PBEsol predicts that monoclinic ordered Ge$_{0.5}$Si$_{0.5}$O$_{2}$ (Pc) has a shortest distance between two atoms of 1.628 Å.
PBEsol predicts that neutral Zr$_{Ge}$ in tetragonal Ge1 Hf1 O8 Ti1 Zr1 (I$\bar{4}$) (60-atom supercell, referenced to the pure elements) has a defect formation energy of -4.32 eV.
PBEsol predicts that Si5Ge3 (P-43m) (remark: doubtful) has an energy of mixing from Si and Ge in the Fd-3m structure of 11.97 meV/atom.
PBEsol gives the (11-20) surface of Na2TaNbO6 (R-3) (11.0 Å film) a surface energy of 1.02 J/m².
PBEsol predicts that a neutral N vacancy (site 2 of 2) in YSc2Al3N6 (C2/m) (36-atom cell) has a calculated widest gap near the Fermi level of 0.453 eV and a calculated gap between filled and empty levels of 0.000 eV.
r2SCAN gives cubic Ba$_{2}$AlTaO$_{6}$ (barium aluminum tantalate) (Fm$\bar{3}$m) a calculated widest gap near the Fermi level of 4.138 eV and a calculated gap between filled and empty levels of 4.138 eV.
r2SCAN+D3(BJ)-ATM predicts that CdI2-type hafnium disulphide has a calculated band gap of 1.39 eV. As measured, it has a band gap of 1.7 eV.
PBEsol gives tetragonal Ga5 W2(100) surface (P4/mbm) (4.5 Å slab) a mean distance to the nearest neighbour of 2.515 Å, a distance between the film's outermost nuclei of 4.642 Å and a shortest distance between two atoms of 2.460 Å.